{"compound": "Li₇BiO₆", "space_group": "R3", "system": "on the lattice of Li7NbO6", "method": "PBE0@PBE", "computed lowest direct bandgap [eV]": 4.961}
{"compound": "ordered PbS₀.₂₅Se₀.₇₅", "space_group": "P4/mmm", "system": "-4.5% uniaxial strain along [001], other dimensions held", "method": "PBEsol", "remark": "without LO-TO splitting", "highest optical phonon frequency at Γ [cm-1]": 222}
{"compound": "BaSrFeBiSe6", "space_group": "F-43m", "system": "at 1.5 GPa", "method": "PBE", "net magnetization [μB per atom]": 0.3}
{"compound": "RhCu", "space_group": "P3m1", "method": "PBEsol", "computed band gap [eV]": 0.0}
{"compound": "YIn₂GaO₆", "space_group": "P6̄m2", "method": "MACE-MPA-0 (machine-learned potential)", "incompressibility [GPa]": 146}
{"compound": "ScTiN₂", "space_group": "P4mm", "method": "PBEsol", "electronic density of states near the Fermi level (within about 0.4 eV) [states/eV per atom]": 0.282, "E_rel (reference: P4/mmm ordering, 22% unlike pairs) [meV atom⁻¹]": -1.209}
{"compound": "iron(II,III) oxide", "space_group": "Fd3̄m", "method": "PBEsol", "cell length a [Å]": 8.046, "calculated density [g cm⁻³]": 5.904, "mean NN distance [Å]": 1.909, "observed": "a = 8.395 Å (powder, X-ray diffraction), density 5.18 g/cm³ (magnetite, inverse spinel)"}
{"compound": "ordered Sn₀.₅Ge₀.₅S", "space_group": "Pm", "method": "LDA", "minimum optical phonon frequency ω_min at the Γ point (imaginary modes negative) [cm-1]": 38.15}
{"compound": "face-centered cubic nickel", "system": "spins alternating (111) planes", "method": "PBEsol", "calculated density [g cm⁻³]": 9.440, "mean NN distance [Å]": 2.444, "observed": "Ni (fcc, Fm-3m): density 8.9 g/cm³ (298 K)"}
{"compound": "ordered Sn₀.₂₅Ge₀.₂₅Si₀.₅O₂", "space_group": "Cmmm", "system": "at 10 GPa", "method": "MACE-MPA-0 (machine-learned potential)", "cell volume per atom [Å3/atom]": 9}
{"compound": "Al3PAsSb", "space_group": "P3m1", "system": "-1.5% biaxial strain in the (0001) plane", "method": "r2SCAN", "perpendicular strain ε_⊥ along the (0001) normal [%]": 0.746}
{"compound": "RuIr", "space_group": "P6̄m2", "method": "PBEsol", "electronic density of states near the Fermi level (within about 0.2 eV) [states/eV per atom]": 0.862, "average Fermi velocity [10⁵ m/s]": 5.624}
{"compound": "tungsten mononitride", "space_group": "P6₃mc", "method": "PET-OMAD-S (machine-learned potential)", "cell volume per atom [Å3/atom]": 10, "observed": "WN (P-6m2): volume 10.23 Å³/atom (diffraction)"}
{"compound": "tin dioxide", "system": "2D sheet, +2% uniaxial strain in its plane, at right angles to a shortest lattice vector, other dimensions held", "method": "vdW-DF2", "ΔE vs. the undeformed cell [meV atom⁻¹]": 4.031, "in-plane uniaxial stress (+ tensile, − compressive) [N/m]": 1.991}
{"compound": "wurtzite silicon carbide", "system": "started as wurtzite", "method": "r2SCAN+D4", "computed band gap [eV]": 2.7, "observed": "band gap 3.33 eV (2H, indirect, exciton gap)"}
{"compound": "LaLuO3", "space_group": "P3m1", "method": "SevenNet-0 (machine-learned potential)", "cell volume per atom [Å3/atom]": 15}
{"compound": "face-centered cubic palladium", "method": "PET-OMAD-S (machine-learned potential)", "incompressibility [GPa]": 206, "observed": "bulk modulus 181 GPa (fcc, 298 K)"}
{"compound": "scandium aluminate", "space_group": "R3m", "method": "PBEsol", "cell volume per atom [Å3/atom]": 10, "observed": "ScAlO3 (Pnma): volume 9.30 Å³/atom (diffraction)"}
{"compound": "Hf₅CuSn₃", "space_group": "P6₃/mcm", "system": "+1% biaxial strain in the (0001) plane", "method": "PBEsol", "cell volume per atom [Å3/atom]": 20}
{"compound": "Cs₄HfGeCl₁₂", "space_group": "R3̄m", "method": "PET-OMat-S (machine-learned potential)", "cell volume per atom [Å3/atom]": 34}
{"compound": "YPbPS", "space_group": "P4/mmm", "system": "-3% biaxial strain in the (001) plane", "method": "PBE", "cell length a [Å]": 3.984, "lattice parameter c [Å]": 5.887, "calculated density [g cm⁻³]": 6.381, "mean NN distance [Å]": 2.817, "minimum distance from Y to its nearest neighbors [Å]": 2.817, "maximum distance from Y to its first-shell neighbors [Å]": 2.943}
{"compound": "In₃Al₂GaSe₆", "system": "2D sheet, +0.75% uniaxial strain along a shortest lattice vector", "method": "PBE", "remark": "doubtful", "VBM depth below vacuum [eV]": 6.1}
{"compound": "hcp rubidium", "space_group": "P6₃/mmc", "method": "PET-OMAD-S (machine-learned potential)", "cell volume per atom [Å3/atom]": 86, "observed": "Rb (Im-3m): volume 88.37 Å³/atom (77 K, diffraction)"}
{"compound": "Fe₂PtNi₂", "space_group": "Cm", "system": "-1.5% biaxial strain in the (001) plane", "method": "PBEsol", "net magnetization [μB per atom]": 1.4}